{"formula": "AuVSe2", "sg": "R-3m", "case": "at 15 GPa", "xc": "SG4", "electronic DOS in a window of about ±0.2 eV centered on the Fermi energy [states/eV per atom]": 0.405, "Fermi-surface average of vF [10⁵ m/s]": 3.807}
{"formula": "Pb3Hg3S2Se4", "sg": "No. 164", "xc": "PET-OMat-S (machine-learned potential)", "remark": "without LO-TO splitting", "maximum zone-center phonon frequency (no LO-TO splitting) [cm-1]": 220}
{"formula": "Co4PtCu4", "sg": "No. 139", "xc": "MACE-MPA-0 (machine-learned potential)", "GH [GPa]": 70.43, "Young's modulus (Voigt–Reuss–Hill average) [GPa]": 184.7, "elastic stiffness c11 [GPa]": 264.9, "elastic stiffness c12 [GPa]": 88.97, "elastic stiffness c13 [GPa]": 136.2, "elastic stiffness c33 [GPa]": 215.7}
{"formula": "C18H12CuS12", "sg": "No. 2", "xc": "SOGGA", "electronic DOS in a window of about ±0.4 eV centered on the Fermi energy [states/eV per atom]": 0.138}
{"formula": "ordered Ba0.5Sr1.5Pb2Bi2S", "sg": "No. 38", "xc": "GGA-PBEsol", "volume per atom [Å^3/atom]": 35.8}
{"formula": "Zr4ZnCdN", "sg": "No. 2", "xc": "MACE-MPA-0 (machine-learned potential)", "E_form [eV/atom]": -0.64}
{"formula": "CdCoC4N4Se4", "sg": "No. 82", "xc": "DFT-LDA", "remark": "doubtful: it includes the strain energy of another functional's geometry", "E_form [eV/atom]": 0.30}
{"formula": "TaW2B4", "sg": "Immm", "case": "+3.38% shear strain between [100] and [010]", "xc": "r²SCAN", "remark": "doubtful: two programs disagree under PBEsol", "k (589 nm)": 4.529, "k (193 nm)": 2.256}
{"formula": "Ce3ZnN", "sg": "No. 123", "xc": "GGA-PBEsol", "remark": "without LO-TO splitting", "maximum zone-center phonon frequency (no LO-TO splitting) [cm-1]": 432}
{"formula": "TiCo4Al3", "sg": "No. 139", "case": "under 9 GPa pressure", "xc": "r²SCAN", "cell length a [Å]": 3.985, "c lattice constant [Å]": 11.32, "ρ [g cm⁻³]": 6.735, "mean distance to the closest neighbouring atom [Å]": 2.431}
{"formula": "Y2ZrIr3", "sg": "No. 123", "xc": "r²SCAN", "incompressibility [GPa]": 154}
{"formula": "ScPbIO6", "sg": "P312", "xc": "GGA-PBEsol", "remark": "doubtful: two programs disagree under PBEsol", "calculated electronic band gap [eV]": 1.17}
{"formula": "Al3PAs2", "sg": "No. 119", "xc": "GFN1-xTB (tight binding)", "incompressibility [GPa]": 68}
{"formula": "BaLa2Ir", "sg": "No. 166", "xc": "TM", "volume per atom [Å^3/atom]": 39.3}
{"formula": "A15 Nb3Si", "case": "under uniaxial strain of +2.4% in the [001] direction, other dimensions fixed", "xc": "HSE", "electronic DOS in a window of about ±0.2 eV centered on the Fermi energy [states/eV per atom]": 0.761}
{"formula": "In4GeBi2Te", "sg": "No. 121", "case": "at the lattice parameters of In4GeSb2Te", "xc": "r²SCAN", "GH [GPa]": 18.48, "Young's modulus (Voigt–Reuss–Hill average) [GPa]": 49.18, "elastic stiffness c11 [GPa]": 63.89, "elastic stiffness c12 [GPa]": 40.64, "elastic stiffness c13 [GPa]": 40.38, "elastic stiffness c33 [GPa]": 65.38}
{"formula": "C5H4N2Se2", "sg": "P21/m", "xc": "rVV10", "volume per atom [Å^3/atom]": 12.0}
{"formula": "MgCdBeSnS4", "sg": "No. 82", "xc": "PET-OMat-S (machine-learned potential)", "volume per atom [Å^3/atom]": 23.2}
{"formula": "NiSeO3 (nickel(II) selenite)", "sg": "No. 62", "case": "-3% (001) biaxial strain", "expt.": "unstrained NiSeO3 (Pnma): ordered moment = 2.11 μB (for Ni, 2.3 K, neutron powder diffraction)", "xc": "GGA-PBEsol", "remark": "not the ground state", "largest atomic spin magnetic moment [μ_B]": 1.571, "strain energy [meV/atom]": 11.31, "⟨σ∥⟩ (tension positive) [GPa]": -5.956}
{"formula": "HfNb2WC3", "sg": "No. 160", "xc": "PET-OMat-S (machine-learned potential)", "remark": "without LO-TO splitting", "maximum zone-center phonon frequency (no LO-TO splitting) [cm-1]": 662}
{"formula": "Mn3Fe2Ni2", "sg": "Imm2", "case": "at 15 GPa", "xc": "GGA-PBEsol", "remark": "doubtful", "total magnetic moment per atom [μ_B/atom]": 0.19}
{"formula": "NaLiSnTeO6", "sg": "R3", "xc": "r²SCAN", "electron effective mass [m_0]": 0.44}
{"formula": "RbYbSe2", "sg": "No. 166", "case": "+1% (0001) biaxial strain", "xc": "r²SCAN", "remark": "doubtful: two programs disagree under PBEsol", "⟨σ∥⟩ (tension positive) [GPa]": 0.856}
{"formula": "Zr8V", "sg": "I4/mmm", "case": "+1.5% biaxial strain in the (001) plane", "xc": "r²SCAN", "lattice strain perpendicular to the (001) planes [%]": -1.271}